Simulation summary

compound; space group; system; functional; remark; result; lab value
KCd4P3; R-3m, rhombohedral; biaxial ε∥ = -1.5%, (0001) plane; PET-OMAD-S (machine-learned potential); without LO-TO splitting; highest-frequency Γ mode without LO–TO splitting 281 cm⁻¹; -
perovskite MgGeO3; Pnma, orthorhombic; -; DFT-PBEsol; -; bulk modulus K 201 GPa; bulk modulus 229 GPa (perovskite)
Sb2Se2Te; -; nanosheet, in-plane εxx = εyy = +1.6%; PBE+D3(BJ); doubtful; conduction band minimum below the vacuum level 4.84 eV; -
MoS2; -; sheet, +2.4% biaxial strain in its plane; DFT-r2SCAN; -; conduction band minimum below the vacuum level 4.78 eV; -
ordered Ga0.25Al0.75N; P3m1, trigonal; -; mBJ; -; calculated minimum vertical band gap 4.391 eV; Ga0.25Al0.75N (alloy, wurtzite, P63mc): band gap 5.25 eV (film, 300 K, deep-UV photoluminescence)
wurtzite BN; -; [1-100] axis strained by +2%, remaining dimensions unchanged; PET-OMAD-S (machine-learned potential); -; "ΔE vs. the undeformed cell 6.212 meV/atom; uniaxial stress (tension positive) 16.67 GPa"; -
KCr3As5O19; Cm; -; PBE+U; -; largest atomic spin magnetic moment 2.440 Bohr magnetons; -
NaNiO2; P-1, triclinic; -; PBE+U; -; largest atomic spin magnetic moment 1.088 Bohr magnetons; NaNiO2 (monoclinic Jahn-Teller distorted layered structure, C2/m): ordered moment 1 μB (powder, for Ni, neutron diffraction)
MgSi2; R-3m, rhombohedral; -; DFT-r2SCAN; -; "DOS within ~0.2 eV of EF 0.241 states/eV per atom; mean carrier speed at the Fermi energy 7.760 10⁵ m/s"; -
SrTiO3; R3m, rhombohedral; -; SevenNet-l3i5 (machine-learned potential); -; average volume per atom 12.4 Å³/atom; SrTiO3 (Pm-3m): volume 11.91 Å³/atom (diffraction)
Li3In2; R-3m; -; DFT-PBE; -; average volume per atom 19.2 Å³/atom; volume 19.18 Å³/atom (diffraction)
Sr2MgWO6; I4/m; +1.6% uniaxial strain along [001], other dimensions held; DFT-PBEsol; doubtful; direction-averaged hole mass mh (harmonic mean) 2.075 m₀; -
Li2CdZnF6; R3, rhombohedral; biaxial ε∥ = -1%, (11-20) plane; DFT-PBEsol; -; effective mass of electrons 0.53 m₀; -
GeSSe; -; nanosheet; DFT-PBE; -; "length of lattice vector a 3.535 Å; mean nearest-neighbor separation 2.493 Å; height difference Δz between the highest and lowest atoms 2.913 Å"; -
Mg3B5C; Amm2, orthorhombic; -; DFT-PBE; -; DOS within ~0.2 eV of EF 0.152 states/eV per atom; -
VSn3S4Se4; P-3m1, trigonal; -; PBE+D3(BJ); -; "length of lattice vector a 3.656 Å; lattice constant c 23.23 Å; calculated density 5.256 g/cc; mean nearest-neighbor separation 2.588 Å; shortest S–X distance (X in the first shell) 2.578 Å; longest center-to-vertex distance in the S coordination polyhedron 2.582 Å"; -
BaPd2Bi2; P4/mmm; -; vdW-DF-C09; -; average volume per atom 26.9 Å³/atom; -
ordered WSe0.5Te1.5; P-3m1, trigonal; pressurized to 2 GPa; HSE06@PBE; doubtful: the step to a band edge, which was taken from another method's bands, may not hold here; calculated Eg 0.81 eV; -
Ba2ZrTiO6; P4/mmm, tetragonal; -; DFT-PBEsol; without LO-TO splitting; highest-frequency Γ mode without LO–TO splitting 702 cm⁻¹; -
ordered GeS0.5Se0.5; R-3m, rhombohedral; -; PET-OMat-S (machine-learned potential); -; "Hill-averaged shear modulus GH 33.91 GPa; Hill-averaged Young's modulus 85.03 GPa; second-order elastic constant C11 102.0 GPa; second-order elastic constant C12 28.87 GPa; second-order elastic constant C13 43.26 GPa; second-order elastic constant C33 82.94 GPa"; -
FePtNi2; Pmma; -2.4% uniaxial strain along [100]; DFT-PBEsol; -; average volume per atom 11.8 Å³/atom; -
CsNaH2O2; Pm, monoclinic; -; DFT-PBEsol; -; ΔHf -1.30 eV per atom; -
LaPd3B; Pm-3m, cubic; pressurized to 8 GPa; DFT-PBE; -; average volume per atom 16.3 Å³/atom; LaPd3B (Pm-3m) at ambient pressure: volume 15.13 Å³/atom (diffraction)
AsTeCl; -; nanosheet; DFT-PBE; -; ionization potential 5.90 eV; -
SrBi2O6; P-31m, trigonal; uniaxial strain ε = -1.5% along [0001]; BLYP; without LO-TO splitting; highest-frequency Γ mode without LO–TO splitting 501 cm⁻¹; -
Hf2ZrSe4Te2; C2/m, monoclinic; biaxial ε∥ = +3.6%, (100) plane; DFT-PBEsol; doubtful; DOS within ~0.2 eV of EF 0.136 states/eV per atom; -
wurtzite InAs; P63mc; -; DFT-PBE; -; average volume per atom 29.4 Å³/atom; InAs (F-43m): volume 27.79 Å³/atom (diffraction)
NiVAs2; Pmn21, orthorhombic; uniaxial strain ε = +1.6% along [100]; DFT (LDA); -; net spin moment 0.02 μB/atom; -
lautite (CuAsS); Pnma, orthorhombic; biaxial ε∥ = +1.5%, (001) plane; MACE-MPA-0 (machine-learned potential); -; "ΔE vs. the undeformed cell 1.656 meV/atom; average in-plane stress (tensile positive) 0.873 GPa"; -
CGeSi14; P-42m, tetragonal; -; PET-OMAD-S (machine-learned potential); -; "second-order elastic constant C44 67.03 GPa; Hill-averaged Poisson ratio 0.257; Vickers hardness HV from an empirical formula 8.453 GPa; longitudinal wave velocity of the polycrystalline aggregate 8.019 km s⁻¹; isotropic aggregate VS 4.589 km s⁻¹; θD from elastic constants 572.3 K"; -
ordered Si0.5Ge0.5; P21/m, monoclinic; biaxial ε∥ = -1%, (001) plane; MACE-MPA-0 (machine-learned potential); -; "ΔE vs. the undeformed cell 2.281 meV/atom; average in-plane stress (tensile positive) -1.700 GPa"; -
ordered Sn0.5Ge0.3Si0.2; Cm, monoclinic; -; revTPSS; doubtful; DOS within ~0.2 eV of EF 0.057 states/eV per atom; -